According to r²SCAN, the (010) surface of Co2P2O7 in P21/c (14.5 Å film) (remark: not the ground state) has a net magnetic moment μ of 0.55 μ_B/atom.
At the r²SCAN level, rhombohedral NiGaSn₂O₆ in R3 shows a net magnetic moment μ of 0.16 μ_B/atom.
According to HSE, tetragonal FeRh₅Ga₄ in P4/mmm has a net magnetic moment μ of 0.46 μ_B/atom.
According to HSE, the tetragonal YMnAu₄ (110) surface in P4/mmm (10.0 Å thick film) has a net magnetic moment μ of 0.75 μ_B/atom.
According to DFT-LDA, the (100) surface of Nb2Co2In in P4/mbm (3.5 Å film) has a net magnetic moment μ of 0.14 μ_B/atom.
According to optB86b-vdW, a slab model of the (101̄1) surface of Ti₃In₂ (~8 Å slab cut parallel to the {411} planes of the cubic parent structure) has a net magnetic moment μ of 0.25 μ_B/atom.
According to optPBE-vdW, monoclinic VCrCl₄I₂ in C2/m (remark: not the ground state) has a net magnetic moment μ of 0.62 μ_B/atom.
At the GGA-PBEsol level, the monoclinic CsCo₃O₆ (100) surface in C2/m (9.4 Å thick film) shows a net magnetic moment μ of 0.20 μ_B/atom.
At the rVV10 level, a slab model of the (110) surface of CeAl (roughly 9 Å in thickness, outermost Ce sites occupied by Y) shows a net magnetic moment μ of 0.29 μ_B/atom.
According to HSE, the (110) surface of SrV3O8 in C2/m (9.3 Å film) has a net magnetic moment μ of 0.08 μ_B/atom.
According to BLYP, the orthorhombic Fe₅PtPdNi₃ (010) surface in Amm2 (7.2 Å thick film) has a net magnetic moment μ of 1.70 μ_B/atom.
At the SOGGA level, the tetragonal ScCr₂Ga₄ (101) surface in I4/mmm (11.8 Å thick film) (remark: doubtful) shows a net magnetic moment μ of 0.28 μ_B/atom.
According to r²SCAN, the orthorhombic CrZrTaC₃ (010) surface in Imm2 (6.7 Å thick film) has a net magnetic moment μ of 0.38 μ_B/atom.
At the r²SCAN level, the tetragonal FeAlO₄ (100) surface in I4₁md (9.3 Å thick film) (remark: not the ground state) shows a net magnetic moment μ of 0.52 μ_B/atom.
At the GGA-PBEsol level, rhombohedral LaPu₂B₆C₃ in R3̄m (remark: not the ground state) shows a net magnetic moment μ of 0.77 μ_B/atom.
At the r²SCAN+rVV10 level, a sheet of HfVS2Te2 shows a net magnetic moment μ of 0.21 μ_B/atom.
At the DFT-LDA level, a slab model of the (110) surface of MnNi₂Al₃ (roughly 8 Å in thickness, outermost Al sites occupied by Ga) shows a net magnetic moment μ of 0.46 μ_B/atom.
According to r²SCAN, the trigonal Ir₂InO₆ (112̄0) surface in P3̄1m (7.7 Å thick film) (remark: doubtful: the cells may differ in a second way, such as a distortion that only some of them made, so their differences needn't come from the stated change) has a net magnetic moment μ of 0.19 μ_B/atom.
According to HSE, the (100) surface of CaFeO2Cl in C2/m (9.4 Å film) (remark: not the ground state) has a net magnetic moment μ of 0.80 μ_B/atom.
According to rev-vdW-DF2, orthorhombic Ca₂Fe₂P₂CN in Imma has a net magnetic moment μ of 0.25 μ_B/atom.
At the HSE level, the trigonal CoAuAgSn₂ (112̄0) surface in P3m1 (4.3 Å thick film) shows a net magnetic moment μ of 0.36 μ_B/atom.
At the HSE level, CsUHfTe5 in Pmma shows a net magnetic moment μ of 0.24 μ_B/atom.
According to r²SCAN, trigonal Li₃CeSb₂ in P3̄m1 has a net magnetic moment μ of 0.17 μ_B/atom.
At the r²SCAN level, the rutile vanadium(IV) oxide (100) surface in P4₂/mnm (11.3 Å thick film) shows a net magnetic moment μ of 0.33 μ_B/atom.
According to LDA+U, trigonal Mn₂NiO₈ in P3̄ has a net magnetic moment μ of 0.18 μ_B/atom.
At the HSEsol level, the hexagonal Co₂Pd (101̄0) surface in P6̄2m (3.9 Å thick film) (remark: doubtful: the cells may be in different spin or electronic states, so their differences needn't come from the stated change) shows a net magnetic moment μ of 1.51 μ_B/atom.
According to r²SCAN, the tetragonal CrFe₂Rh (100) surface in I4/mmm (5.4 Å thick film) (remark: doubtful) has a net magnetic moment μ of 2.18 μ_B/atom.
According to DFT-LDA, orthorhombic CoPt₃ in Pmmm has a net magnetic moment μ of 0.68 μ_B/atom. Experimentally, Co0.25Pt0.75 (Pm-3m) has a saturation moment per atom of 0.7 μB.
According to GGA-PBEsol, a slab model of the (110) surface of Ti₆C₅ (roughly 9 Å in thickness, outermost Ti sites occupied by Nb) has a net magnetic moment μ of 0.01 μ_B/atom.
At the r²SCAN level, the rhombohedral Co₂AgAl₄ (112̄0) surface in R3̄m (4.2 Å thick film) shows a net magnetic moment μ of 0.47 μ_B/atom.
According to HSE, the cubic TiVRuSn (110) surface in F4̄3m (4.4 Å thick film) has a net magnetic moment μ of 0.75 μ_B/atom.
At the r²SCAN level, monoclinic NaOsF₆ in C2 shows a net magnetic moment μ of 0.38 μ_B/atom.